DFT results

InTlBi2 [I-42d] by SevenNet-0 (machine-learned potential) => volume 41 Å³ per atom
BaCa2P2 [P-3m1], +1.5% uniaxial strain along [11-20] by HSE06 => volume 31 Å³ per atom
Ru2Al3 [I4/mmm], +1% uniaxial strain along [100] by r2SCAN-L => volume 14 Å³ per atom
ZrSc3Fe2Pd2 [I4mm] by OFR2 => volume 16 Å³ per atom
CsRbLiInH6 [P3m1], -0.8% biaxial strain in the (0001) plane by PET-MAD-S 1.6 (machine-learned potential) => volume 17 Å³ per atom
Mg3Hf4Zr2N3 [P-1] by PET-OMAD-S (machine-learned potential) => volume 17 Å³ per atom
InGaBAlP4 [Pm] by GFN1-xTB (tight binding) => volume 20 Å³ per atom
Ni7Ag [Fm-3m] by EAM (force field) => volume 12 Å³ per atom
ordered TlAl0.5Ga0.5S2 [I-42m] by r2SCAN+SOC => volume 25 Å³ per atom
Sr2HfSe4 [I4/mmm] by MACE-MPA-0 (machine-learned potential) => volume 30 Å³ per atom
Hf2ZrAlC4 [Pmmm] by vdW-DF2 => volume 13 Å³ per atom
Al2GaP3Ge3S3 [P31m] by LDA => volume 21 Å³ per atom
Bi2S3 [R-3c], +0.8% uniaxial strain along [0001] by PBEsol => volume 27 Å³ per atom [lab value: unstrained Bi2S3 (Pnma): volume = 25.11 Å³/atom (diffraction)]
antifluorite Mg2Si, +2% biaxial strain in the (110) plane by WC => volume 22 Å³ per atom [lab value: unstrained Mg2Si (Fm-3m): volume = 21.34 Å³/atom (diffraction)]
ordered RbAl0.75Ga0.25Si0.5Ge0.5 [Imm2] by HSE06 => volume 31 Å³ per atom
NdFeSi3 [Fmm2] by PBEsol => volume 16 Å³ per atom
GaAlInB2N5 [Cm], -1.6% biaxial strain in the (001) plane by PET-OMat-S (machine-learned potential) => volume 9 Å³ per atom
LaNiBi [P6_3/mmc] by PET-OMat-S (machine-learned potential) => volume 25 Å³ per atom
Lu2NO [R-3m] by MS2 => volume 13 Å³ per atom
PdRu7Si4 [I-42m] by r2SCAN => volume 15 Å³ per atom
ZnMgPtSb [F-43m] by PBEsol => volume 18 Å³ per atom
InGaAl2N3As [Pm] by PBEsol => volume 14 Å³ per atom
Al [P6/mmm] by GAM => volume 16 Å³ per atom [lab value: Al (Fm-3m): volume = 16.41 Å³/atom (diffraction)]
K4ZnSb2 [R-3m], +1% biaxial strain in the (10-10) plane by PET-OMAD-S+D3(BJ) (machine-learned potential) => volume 39 Å³ per atom
FrCs2ScF6 [I4/m] by r2SCAN+SOC => volume 22 Å³ per atom
ordered Ba2GeSe0.5S3.5 [P1] by GAM => volume 30 Å³ per atom
SrI2 [P-62m] by r2SCAN => volume 39 Å³ per atom [lab value: SrI2 (Pbca): volume = 41.45 Å³/atom (diffraction)]
MnRu2As [Fm-3m] by HISS => volume 13 Å³ per atom
Ti2VC [P63/mmc] by HSE06 => volume 13 Å³ per atom
K2BaTa2O7 [I4/mmm], at 16 GPa by r2SCAN => volume 13 Å³ per atom
FeIr2Rh [I-4m2], at 4 GPa by PET-OMat-S (machine-learned potential) => volume 13 Å³ per atom
Zn3Al2S5Se [R3], -0.5% biaxial strain in the (0001) plane by r2SCAN => volume 21 Å³ per atom